In experiments on Na2ZnGeO4 (Pc), the volume is 13.26 Å³/atom (diffraction). Calculations on Na2ZnGeO4 [Pc] with GGA-PBE yield a volume of 13.8 Å³ per atom.
Calculations on KLi(ClO4)2 [P-3] with HSE06 hybrid DFT yield a formation energy of -0.59 eV per atom.
As measured, RhSb (Pnma) has a density of 10.27 g/cm³ (MnP type, bracketed value, consistent with X-ray cell). With GGA-PBE, we obtain for RhSb [Pnma] a density of 9.82 g/cm³, an energy above competing phases of -71 meV/atom, a cohesive energy of 4.68 eV/atom and a states at Fermi level of 0.42 per eV per atom.
Calculations on Cl6FeNiTl2 [P4/mmm] with r2SCAN+U+rVV10 yield a density of 5.32 g/cm³.
With r2SCAN meta-GGA, we obtain for Pt2RhSe6 [P-31m] a density of 8.58 g/cm³, an energy above competing phases of 13 meV/atom, a cohesive energy of 4.02 eV/atom and a states at Fermi level of 0.24 per eV per atom.
Calculations on Cr3Th2O13 [R32] with r2SCAN+U yield a formation energy of -2.38 eV per atom.
Calculations on K2NiP2 [Cmcm] with r2SCAN meta-GGA yield a density of 2.87 g/cm³, an energy above competing phases of 233 meV/atom, a cohesive energy of 2.98 eV/atom and a states at Fermi level of 0.65 per eV per atom.
Calculations on disodium oxide [P4/nmm] with HSE06 hybrid DFT yield a calculated band gap of 3.25 eV.